HSE06 gives tetragonal Ag8Mn (No. 139) (remark: not the ground state) a theoretical band gap of 0.0 eV. r2SCAN predicts that tetragonal BiH2Sr2 (No. 139) has a density of states within about 0.4 eV of the Fermi level of 0.152 states/eV per atom. HSE06 gives hexagonal CN5Ti6 (No. 187) a formation energy of -1.3 eV/atom. PET-OMAD-S (machine-learned potential) gives tetragonal silicon(IV) selenide (No. 122) (pressurized to 1.5 GPa) (remark: without LO-TO splitting) a highest zone-center phonon frequency of 446 cm-1. Experimentally, SiSe2 (bulk chain structure of edge-sharing tetrahedra, Ibam) at ambient pressure has a highest zone-centre phonon of 515 cm⁻¹ (Raman). r2SCAN predicts that monoclinic Ca2PbSe3SrTe (No. 6) has a theoretical smallest direct gap of 2.619 eV. optB86b-vdW predicts that As2Se3 (P-3m1) (+2.4% biaxial strain in the (0001) plane, other dimensions held) has a lowest optical phonon at the zone centre (negative if imaginary) of 41.09 cm⁻¹. PET-OMat-S (machine-learned potential) predicts that tetragonal AgGe2LiSr (No. 119) has a bulk modulus of 46 GPa. PBEsol predicts that ScPb (Cmcm) has a lowest optical phonon at the zone centre (negative if imaginary) of 40.11 cm⁻¹. PBEsol predicts that cubic Na8OSe3 (No. 221) has a theoretical band gap of 1.6 eV. revPBE0 gives InGa5As6 (P3m1) a volume of 24 Å³/atom. HSE06 gives hexagonal AsGeLa2Ni2 (No. 187) a formation energy of -1.0 eV/atom. PBEsol predicts that tetragonal As2B3InSb2 (No. 115) (in the unit cell of InB3P2Sb2) (remark: without LO-TO splitting) has a highest zone-center phonon frequency of 653 cm-1.